DFT results

crystal	space group	system	method	remark	result	experiment
LaIrH6	R-3m	-	HISS	-	calculated smallest direct gap 4.640 eV	-
La₂CaAl	No. 123	-	r²SCAN	-	density of states within about 0.2 eV of the Fermi level 1.372 states/eV per atom; mean Fermi velocity 2.297 10⁵ m/s; Drude plasma energy (in the basal plane) 2.725 eV; resistivity times mean free path, ρλ (mean over directions) 18.68 10⁻¹⁶ Ω m²; resistivity times mean free path, ρλ (in the basal plane) 18.64 10⁻¹⁶ Ω m²; resistivity times mean free path, ρλ (along c) 18.78 10⁻¹⁶ Ω m²	-
NaSbS₂ (sodium antimony disulfide)	No. 15	-	r²SCAN	-	volume 24.1 Å³/atom	NaSbS2 (P-1): volume = 23.95 Å³/atom (diffraction)
SrMg₂AsBi	No. 156	-	PET-MAD-S 1.6 (machine-learned potential)	-	mean lattice thermal conductivity at 300 K 2.954 W/(m K); lattice thermal conductivity across the c axis at 300 K 3.110 W/(m K); lattice thermal conductivity along the c axis at 300 K 2.642 W/(m K); mean lattice thermal conductivity at 300 K with a single isotope of each element 2.968 W/(m K)	-
BiGaF₆	No. 148	biaxial ε∥ = +0.5%, (112̄0) plane	PBE0+SOC	-	calculated smallest direct gap 6.728 eV	-
LiCuInAlTe₂S₂	No. 1	-	HSE06	-	mean distance from S to its 4 nearest neighbours 2.396 Å	-
YPtGe₃	No. 107	-	MS2	-	density of states within about 0.2 eV of the Fermi level 0.289 states/eV per atom	-
MgCu₂SnS₄	No. 121	-	HSE06	-	calculated band gap 1.58 eV	band gap = 1.6 eV
spinel Fe₂PbO₄	-	-	LDA	not the ground state; doubtful: it includes the strain energy of another functional's geometry	formation energy -1.27 eV/atom	-
Rb₂YScSe₂S₂	No. 10	-	vdW-DF2	-	longitudinal speed of sound in a polycrystal 4.438 km/s; transverse speed of sound in a polycrystal 2.596 km/s; elastic Debye temperature 278.2 K	-
HgGaAlTe3Se	P1	-	optB86b-vdW	doubtful	electron effective mass 0.11 m_e	-
In₂Ga₂NSb₃	No. 156	cell parameters taken from In₂Al₂NSb₃	LAK	-	calculated band gap 0.00 eV	-
AgAlTe₂ (silver aluminum telluride)	No. 115	-	r²SCAN	-	volume 30.7 Å³/atom	AgAlTe2 (I-42d): volume = 29.31 Å³/atom (diffraction)
Cd₂SiTe₄	No. 121	cell parameters taken from Mg₂SiTe₄	r²SCAN	without LO-TO splitting	highest zone-center phonon 364 cm-1	-
Cu₂FeSiSe₄	No. 42	-	LDA	doubtful: it includes the strain energy of another functional's geometry	formation energy -0.20 eV/atom	-
Y₂NiGa	No. 123	-	LDA (VWN)+SOC	doubtful	mean Fermi velocity 3.743 10⁵ m/s	-
MnWF6	R-3	-	MS-B86bl	-	magnetic moment 0.38 μB/atom	-
Ag₂Pb₂S₃	No. 12	-	evGW@r²SCAN	-	calculated smallest direct gap 1.598 eV	-
Ta₂Pd	No. 140	-	HSE06	doubtful: it includes the strain energy of another functional's geometry	formation energy -0.17 eV/atom	-
ordered In₀.₈Ga₀.₂P₀.₄Sb₀.₆	No. 160	biaxial ε∥ = +1%, (0001) plane	HSE06	-	energy relative to the unstrained cell 2.086 meV/atom; mean in-plane stress, positive in tension 1.095 GPa	-
MoTe3S8	R-3m	-	HSE06	-	density of states within about 0.4 eV of the Fermi level 0.170 states/eV per atom; spin polarisation near the Fermi level 99.07 %; largest spin moment on one atom 1.721 μB	-
Na2TlBiBr6	R3	-	r²SCAN	-	volume 34.1 Å³/atom	-
L10 VPt	-	biaxial ε∥ = +1%, (001) plane	r²SCAN	-	lattice constant a 2.711 Å; lattice constant c 3.860 Å; density 14.40 g/cm³; mean distance to the nearest neighbour 2.711 Å; shortest distance from Pt to its first shell of neighbours 2.711 Å; longest distance from Pt to its first shell of neighbours 2.721 Å	unstrained VPt (P4/mmm): a = 2.694, c = 3.88 Å (diffraction)
Zn2SnSiO6	R3	-	HLE16	-	electron effective mass 0.34 m_e	-